DFT results

Q: What does DFT (r2SCAN) give for AcNbO4 (P2/c)?
A: The bulk modulus K is 130 GPa.

Task: estimate the r2SCAN+U result for σ-Ni2P2O7.
Answer: bulk modulus K 137 GPa

Q: What does r2SCAN+U+rVV10 give for Ni6O5F2 (R-3m)?
A: The bulk modulus K is 111 GPa.

Q: What does r2SCAN+rVV10 give for OsSbSe (P2_1/c)?
A: The bulk modulus K is 152 GPa.

Q: What does DFT (r2SCAN) give for Li3CoFeS4 (Cm)?
A: The bulk modulus K is 45 GPa.

Q: What does DFT (r2SCAN) give for YSc3O6 (R3)?
A: The bulk modulus K is 173 GPa.

Q: What does DFT (r2SCAN) give for Cd7CoCr22S40 (C2)?
A: The bulk modulus K is 90 GPa.

Task: estimate the DFT (r2SCAN) result for GdLuY2RuBr5 (P1).
Answer: bulk modulus K 22 GPa

Q: What does r2SCAN+rVV10 give for Co2TeO6 (P-31m)?
A: The bulk modulus K is 82 GPa.

Task: estimate the r2SCAN+U result for CrRuSbO6 (P4_2nm).
Answer: bulk modulus K 234 GPa

Q: What does DFT (r2SCAN) give for OsReCN3 (P2_1)?
A: The bulk modulus K is 381 GPa.

Q: What does DFT (r2SCAN) give for VCr3B8 (R-3m)?
A: The bulk modulus K is 262 GPa.

Task: estimate the DFT (r2SCAN) result for ZrO2 (C2/c).
Answer: bulk modulus K 109 GPa
When ZrO2 (P21/c) is measured, the bulk modulus is 159 GPa (powder, 298 K, synchrotron X-ray diffraction under hydrostatic pressure).

Q: What does DFT (r2SCAN) give for Sc6Ru8Ir8Si7 (Fm-3m)?
A: The bulk modulus K is 201 GPa.

Task: estimate the DFT-PBEsol result for Ni8Sn (I4/mmm).
Answer: bulk modulus K 210 GPa

Q: What does DFT (r2SCAN) give for W2FeAl2Si4 (I4/mmm)?
A: The bulk modulus K is 193 GPa.

Q: What does DFT (r2SCAN) give for YFeOs (Imma)?
A: The bulk modulus K is 154 GPa.

Task: estimate the r2SCAN+U result for SrCa5Mn2As2F10 (R-3m).
Answer: bulk modulus K 69 GPa

Q: What does r2SCAN+U+rVV10 give for Fe3Sb2O7Br (R3m)?
A: The bulk modulus K is 50 GPa.

Task: estimate the DFT (r2SCAN) result for Fe3Ru4Ga (Im-3m).
Answer: bulk modulus K 232 GPa

Task: estimate the DFT-PBEsol result for Ti4Mn6AlGe (P-3m1).
Answer: bulk modulus K 208 GPa

Q: What does DFT (r2SCAN) give for Na4WO5 (C2/m)?
A: The bulk modulus K is 70 GPa.

Q: What does r2SCAN+rVV10 give for LiSrAs (Pnma)?
A: The bulk modulus K is 43 GPa.

Task: estimate the DFT (r2SCAN) result for YThAu2InSn (P-4m2).
Answer: bulk modulus K 91 GPa